Calculated properties

W2CrRuN4 [P3m1] was studied in rMS-RPBEl, where its DOS within ~0.2 eV of EF equals 0.588 states/eV per atom.

AgCu [P4/mmm] (+1% uniaxial strain along [100]) was studied in HSE06 hybrid DFT, where its DOS within ~0.2 eV of EF equals 0.225 states/eV per atom.

Within AM05, HgZr2Mo [P4/mmm] (on the lattice of MgZr2Mo) is found to have a DOS within ~0.2 eV of EF of 0.844 states/eV per atom and a Fermi velocity averaged over the Fermi surface of 3.595 10⁵ m/s.

Cu3Ag3In2 [R-3m] (-1.5% biaxial strain in the (10-10) plane) was studied in DFT (PBEsol) (remark: doubtful: the k-mesh, or the interpolation on it, may be too coarse), where its DOS within ~0.2 eV of EF equals 0.295 states/eV per atom.

Within WC, V4InAlC2 [P-6m2] is found to have a DOS within ~0.2 eV of EF of 0.615 states/eV per atom.

NbMoCu3Al3 [Pmm2] (-2.4% uniaxial strain along [001]) was studied in DFT (PBEsol), where its DOS within ~0.2 eV of EF equals 0.579 states/eV per atom.

InSnAs [I4mm] was studied in r2SCAN meta-GGA, where its DOS within ~0.2 eV of EF equals 0.462 states/eV per atom and its Fermi velocity averaged over the Fermi surface equals 9.716 10⁵ m/s.

Ti2CrRuN4 [P-6m2] was studied in LAK, where its DOS within ~0.2 eV of EF equals 0.596 states/eV per atom.

YFeIrSi2 [I-4m2] (+2% biaxial strain in the (001) plane, other dimensions held) was studied in optB88-vdW, where its DOS within ~0.2 eV of EF equals 0.429 states/eV per atom.

Within vdW-DF-C09, CaLaZn [I4mm] is found to have a DOS within ~0.2 eV of EF of 0.777 states/eV per atom and a Fermi velocity averaged over the Fermi surface of 3.133 10⁵ m/s.

Sc2InTe [P63/mmc] was studied in DFT (PBEsol), where its DOS within ~0.2 eV of EF equals 0.672 states/eV per atom, its G_Hill equals 30.75 GPa, its Young's modulus (Voigt–Reuss–Hill average) equals 79.71 GPa, its elastic stiffness c11 equals 87.55 GPa, its elastic stiffness c12 equals 42.22 GPa and its elastic stiffness c13 equals 58.92 GPa.

Within DFT (PBEsol), Mo2Au [I4/mmm] (at 20 GPa) is found to have a DOS within ~0.2 eV of EF of 0.697 states/eV per atom and a Fermi velocity averaged over the Fermi surface of 5.836 10⁵ m/s.

Sc2FeAlC [P4/mmm] (at 6 GPa) was studied in DFT (PBEsol), where its DOS within ~0.2 eV of EF equals 0.533 states/eV per atom.

Co4N [Pm-3m] was studied in r2SCAN meta-GGA, where its DOS within ~0.2 eV of EF equals 0.998 states/eV per atom, its electron spin polarization in an energy window around EF equals -80.43 % and its max. atomic spin moment ms equals 2.087 μB. Experiment gives Co4N (Pm-3m) an ordered moment of 1.75 μB (film, for Co, 17 K, polarised neutron reflectivity at 0.5 T).

Hf4Ga2S [C2/m] was studied in DFT-LDA, where its DOS within ~0.2 eV of EF equals 0.623 states/eV per atom.

Co2Cu3Ni3 [Pm] was studied in r²SCAN+rVV10, where its DOS within ~0.2 eV of EF equals 0.703 states/eV per atom, its electron spin polarization in an energy window around EF equals -57.64 % and its max. atomic spin moment ms equals 2.047 μB.

Within rMS-RPBEl, V2Nb3MoC4 [P3m1] is found to have a DOS within ~0.2 eV of EF of 0.692 states/eV per atom, an electron spin polarization in an energy window around EF of -1.11 % and a max. atomic spin moment ms of 0.170 μB.

CaRuC [P4/nmm] (at 6 GPa) was studied in r²SCAN+SOC, where its DOS within ~0.2 eV of EF equals 0.500 states/eV per atom.

MoNi5 [P-62m] was studied in r2SCAN meta-GGA, where its DOS within ~0.2 eV of EF equals 1.105 states/eV per atom.

Cd3SnSe2Te2 [P4mm] was studied in MS0, where its DOS within ~0.2 eV of EF equals 0.235 states/eV per atom.

Ta2NbGa2 [P4/mbm] was studied in BLYP, where its DOS within ~0.2 eV of EF equals 0.361 states/eV per atom.

SiTe2 [P63/mmc] was studied in LDA+SOC (remark: doubtful), where its DOS within ~0.2 eV of EF equals 0.549 states/eV per atom.

TiCuGa2 [Cmcm] (on the lattice of ScCuGa2) was studied in HSE12, where its DOS within ~0.2 eV of EF equals 0.361 states/eV per atom.

Within MS-B86bl, Pt4MgGa5 [Cm] (+1% uniaxial strain along [001]) is found to have a DOS within ~0.2 eV of EF of 0.257 states/eV per atom.

Within BLYP, HfAgSi2 [P4/nmm] is found to have a DOS within ~0.2 eV of EF of 0.464 states/eV per atom.

Within HSE06 hybrid DFT, WMoAuAl5 [Pmm2] is found to have a DOS within ~0.2 eV of EF of 0.106 states/eV per atom, a G_Hill of 101.3 GPa, a Young's modulus (Voigt–Reuss–Hill average) of 252.3 GPa, a VRH Poisson's ratio of 0.245, a longitudinal acoustic velocity (polycrystalline average) of 5.966 km s⁻¹ and a transverse sound velocity vt of the polycrystalline aggregate of 3.465 km s⁻¹.

CoPdGe2Si2 [R-3m] was studied in r²SCAN-L, where its DOS within ~0.2 eV of EF equals 0.251 states/eV per atom.

Within DFT (PBEsol), SiPb [I-4m2] is found to have a DOS within ~0.2 eV of EF of 0.463 states/eV per atom and a Fermi velocity averaged over the Fermi surface of 12.10 10⁵ m/s.

Ag3In2Sn2 [I4mm] (+2% biaxial strain in the (001) plane, other dimensions held) was studied in DFT-LDA, where its DOS within ~0.2 eV of EF equals 0.330 states/eV per atom.

Within rSCAN, AlRu7 [Fm-3m] is found to have a DOS within ~0.2 eV of EF of 1.130 states/eV per atom.

LaNi4Si [Cmmm] was studied in vdW-DF-cx, where its DOS within ~0.2 eV of EF equals 0.635 states/eV per atom.

FeCoIn [I4mm] was studied in DFT (PBEsol), where its DOS within ~0.2 eV of EF equals 0.751 states/eV per atom, its Fermi velocity averaged over the Fermi surface equals 3.434 10⁵ m/s, its electron spin polarization in an energy window around EF equals -49.48 %, its G_Hill equals 58.38 GPa, its Young's modulus (Voigt–Reuss–Hill average) equals 154.3 GPa and its elastic stiffness c11 equals 188.2 GPa.